Calculated properties

crystal, symmetry, functional, remark, result, observed
BCeRh3, #221, DFT (PBE), -, volume 15.2 Å³/atom, volume 14.56 Å³/atom (diffraction)
In2S4Sr, #66, DFT (PBE), -, density 3.93 g/cm³; cohesive energy 3.69 eV/atom, -
anti-K2NiF4-type As2Ba4O, -, evGW0, -, calculated band gap 1.72 eV, -
Mg3NiO4, #221, hybrid DFT (HSE06), -, net magnetic moment 0.00 μB/atom, -
ordered ScSI0.5Cl0.5, #25, r2SCAN+D3, -, density 3.35 g/cm³; energy above competing phases 4 meV/atom, -
La2Ti2O5Te2, I4/mmm, hybrid DFT (HSE06), -, volume 19.6 Å³/atom, -
AlTc, #129, DFT (r2SCAN), -, volume 14.0 Å³/atom, -
LiCuAu2, P4/mmm, DFT (r2SCAN), -, net magnetic moment 0.00 μB/atom, -
Cr2Li8O9, #2, DFT (r2SCAN), -, density 2.74 g/cm³; energy above competing phases 47 meV/atom; cohesive energy 4.50 eV/atom, -
MnNb4N5, Cmcm, DFT (r2SCAN), -, net magnetic moment 0.00 μB/atom, -
Magnéli phase O9V5, -, r2SCAN+U, -, density 4.69 g/cm³, -
Ni5Te6Zr3, #143, r2SCAN+rVV10, -, volume 21.9 Å³/atom, -
CaNaSb, #216, an optimally tuned hybrid (PBE-based), -, tuned share of exact exchange at short range 42.4 %; spread of the Wannier function that it's tuned on 3.54 Å², -
AuIrF8, C2, DFT (r2SCAN), -, volume 15.0 Å³/atom, -
B3MoSc, #141, DFT (r2SCAN), -, volume 9.9 Å³/atom, -
Ba3Er4O9, #155, hybrid DFT (HSE06), 4f levels left out, calculated band gap 4.83 eV, -
CsLuO2, #129, r2SCANh, -, volume 20.8 Å³/atom, -
Sc3Cr2O3Cl9, P-3, r2SCAN+rVV10, -, shear modulus 18 GPa; Young's modulus 46 GPa, -
Cu3O5Sr2, #71, DFT (r2SCAN), -, density 5.99 g/cm³; energy above competing phases 46 meV/atom; cohesive energy 4.61 eV/atom, -
CuCr3O6, R3, r2SCAN+U, -, energy above competing phases 4 meV/atom, -
ClO4PSn2, #40, DFT (r2SCAN), -, net magnetic moment 0.00 μB/atom, -
B2Na3O6Sc, #2, hybrid DFT (HSE06), -, calculated least direct gap 5.49 eV, -
Rh2MnAl, Fm-3m, DFT (PBE), -, formation energy -0.66 eV/atom, -
Al2CaSi2, #164, DFT (PBE), -, volume 21.2 Å³/atom, volume 21.11 Å³/atom (diffraction)